formula	symmetry	case	functional	remark	result	observed
monoclinic Sc3YB2N6	Cm, #8	-2% isotropic strain within the (100) plane	PET-OMAD-S (machine-learned potential)	-	strain energy per atom 7.080 meV atom⁻¹; half-trace of the in-plane stress tensor (compression negative) -3.971 GPa	-
cubic HgAgO	F-43m, #216	-	r²SCAN	-	computed E_g 0.0 eV	-
Ba3ZrTi2O9	Pmm2	-	GLLB-SC	-	electron effective mass m* 1.09 m0	-
rock-salt titanium nitride	-	-	revPBE	-	atomic volume 10 Å3/atom	volume = 9.49 Å³/atom (diffraction)
spinel germanium nitride	-	-	GGA-PBEsol	-	computed E_g (direct) 2.134 eV	-
cubic magnesium chromite (MgCr2O4)	Fd-3m, #227	-	r²SCAN	not the ground state	computed E_g 2.2 eV	MgCr2O4 (Fd-3m): band gap = 2.98 eV (nanostructure)
trigonal PbSiBi2	P3m1, #156	-	GGA-PBEsol	doubtful	average DOS within approximately ±0.2 eV of the Fermi level 0.285 states/eV per atom	-
tetragonal ordered Sn0.2Ge0.8	I-4m2, #119	applied [100]–[001] shear of +2.25%	GGA-PBE	-	average DOS within approximately ±0.2 eV of the Fermi level 0.068 states/eV per atom; strain energy per atom 1.667 meV atom⁻¹; stress in shear 0.926 GPa	-
triclinic NaLiVF6	P1, #1	-	r²SCAN	-	net spin moment 0.1 Bohr magnetons per atom	-
orthorhombic CoPtPdMn	Pmmm, #47	under uniaxial strain of -2.4% in the [010] direction	MACE-MPA-0 (machine-learned potential)	-	atomic volume 14 Å3/atom	-
tetragonal Ba2SrSn3O9	P4/mmm, #123	-	HSEsol	-	computed E_g 2.1 eV	-
cubic LiOsCa2O6	Fm-3m, #225	-	PET-OMAD-S (machine-learned potential)	-	atomic volume 11 Å3/atom	-
rhombohedral MnSbO3	R3m, #160	-2% isotropic strain within the (0001) plane	GGA-PBEsol	doubtful	average DOS within approximately ±0.2 eV of the Fermi level 0.139 states/eV per atom; spin polarisation in the vicinity of the Fermi level 93.35 %	-
Pb4SSeTe2	Pmm2	-	PET-MAD-S 1.6 (machine-learned potential)	-	softest optical mode frequency at q = 0 (negative if unstable) -84.93 cm⁻¹	-
CaFeO2	P4/mmm	-	GGA-PBEsol	-	compression modulus 128 GPa	-
CaFeOS	Cmc21	-	HSE	-	net spin moment 0.0 Bohr magnetons per atom	-
rhombohedral potassium bismuth sulfide (KBiS2)	R-3m, #166	-	MACE-MPA-0 (machine-learned potential)	-	atomic volume 28 Å3/atom	volume = 27.18 Å³/atom (293 K, diffraction)
LaIrSi3	I4mm	-	GGA-PBEsol	-	atomic volume 18 Å3/atom	volume = 17.99 Å³/atom (diffraction)
rhombohedral ZnSnS2	R-3m, #166	using the ZnGeS2 cell parameters	WC	doubtful	average DOS within approximately ±0.2 eV of the Fermi level 0.107 states/eV per atom	-
tetragonal ordered In0.5Ga0.5P0.5As0.5	P-4m2, #115	+1.5% isotropic strain within the (001) plane	PET-MAD-S 1.6 (machine-learned potential)	-	softest optical mode frequency at q = 0 (negative if unstable) 54.13 cm⁻¹	-
hexagonal CaLiAs	P-62m, #189	-	GGA-PBE	-	directional harmonic mean hole mass ⟨1/m_h*⟩⁻¹ 0.273 m0; Hill shear modulus 36.51 GPa; Hill-averaged Young's modulus 86.03 GPa; c11 82.42 GPa; c12 19.71 GPa	-
tetragonal Mg2CdSn2S5	I4/mmm, #139	-	PET-OMat-S (machine-learned potential)	-	atomic volume 22 Å3/atom	-
Ti2W3	C2/m	-	MACE-MPA-0 (machine-learned potential)	without LO-TO splitting	ω_max(Γ) 235 cm⁻¹	-
tetragonal LaRhSi3	I4mm, #107	-	GGA-PBEsol	-	average DOS within approximately ±0.2 eV of the Fermi level 0.353 states/eV per atom; direction-averaged Drude plasma frequency 4.113 eV; ab-plane unscreened plasma frequency 4.285 eV; bare c-axis plasma frequency ω_p,c 3.746 eV; product of resistivity and electron mean free path, averaged over directions 17.06 10⁻¹⁶ Ω m²; basal-plane resistivity scaling figure of merit (ρ_0λ) 15.95 10⁻¹⁶ Ω m²	-
monoclinic Ag3Pd3Sn2	Pm, #6	-	revPBE	doubtful: it includes the strain energy of another functional's geometry	ΔE_f -0.2 eV per atom	-
orthorhombic CoNi3B2	Fmm2, #42	-	DFT-LDA	-	computed E_g 0.0 eV	-
monoclinic Cd6SSe2Te3	Cm, #8	-2.25% isotropic strain within the (001) plane	HSE06@PBE	-	computed E_g 0.9 eV	-
hexagonal ordered W0.5Mo0.5S2	P-6m2, #187	external pressure of 6 GPa	PBE+D3(BJ)	without LO-TO splitting	ω_max(Γ) 481 cm⁻¹	-
ScInO3	R32	-	HSE	-	computed E_g 4.5 eV	-
trigonal ordered MgSe0.25Te0.75	P3m1, #156	+1% isotropic strain within the (0001) plane	GGA-PBE	-	ε_s 8	-
hexagonal RbMnHg3F9	P-6c2, #188	-	r²SCAN	-	net spin moment 0.0 Bohr magnetons per atom	-
orthorhombic InAl2P2As	Imm2, #44	-	GGA-PBE	-	atomic volume 23 Å3/atom	-